When Mg<sub>3</sub>SiTe (P4/nmm, tetragonal) is calculated with r2SCAN+rVV10, the volume is 25 Å³/atom.

We ran DFT (r2SCAN) on Ni<sub>2</sub>FeSe<sub>2</sub> (nickel iron selenide) (C2, monoclinic) and found that its volume is 16 Å³/atom.

When MnCuP (manganese copper phosphide) (P-62m, hexagonal) is calculated with DFT (r2SCAN), the volume is 14 Å³/atom.

We ran DFT (r2SCAN) on RbBaGdH<sub>6</sub> (rubidium barium gadolinium hydride) (Cc, monoclinic) and found that its volume is 16 Å³/atom.

When YNiAl<sub>4</sub>Ge<sub>2</sub> (yttrium nickel aluminum germanide) (R-3m, rhombohedral) is calculated with DFT-PBE, the volume is 19 Å³/atom.

Experimentally, LiBiF6 (R-3) has a volume of 13.55 Å³/atom (diffraction). We ran DFT (r2SCAN) on lithium hexafluorobismuthate (R-3, rhombohedral) and found that its volume is 13 Å³/atom.

We ran r2SCAN+rVV10 on Ca<sub>3</sub>AsCl<sub>3</sub> (Pm-3m, cubic) and found that its volume is 27 Å³/atom.

We ran r2SCAN+U on BaCrF<sub>4</sub> (barium chromium fluoride) (R-3, rhombohedral) and found that its volume is 18 Å³/atom.